Simulation summary

Compound  Symmetry  Case  experiment  Theory  Cell volume per atom [Å³ per atom]
Cd3SbI3  Pmm2  -  -  r2SCAN+rVV10  38.9
Cs2Co2O5 (cesium cobalt oxide)  Cmc21, orthorhombic  -  -  r2SCAN+U  19.3
Ag3P11 (silver phosphide)  Cm, monoclinic  -  volume 20.31 Å³/atom (diffraction)  r2SCAN  20.5
Bi3Fe5O12 garnet  -  -  -  r2SCAN+U  12.6
HfAuAl  P-6m2  no spin  -  r2SCAN  18.2
V3Os5Si (vanadium osmium silicide)  R-3, rhombohedral  -  -  r2SCAN  13.4
KGd5S6 (potassium gadolinium sulfide)  C2/m, monoclinic  -  -  r2SCAN  22.8
NdRu2Si2  I4/mmm  -  volume 17.00 Å³/atom (diffraction)  PBE  17.5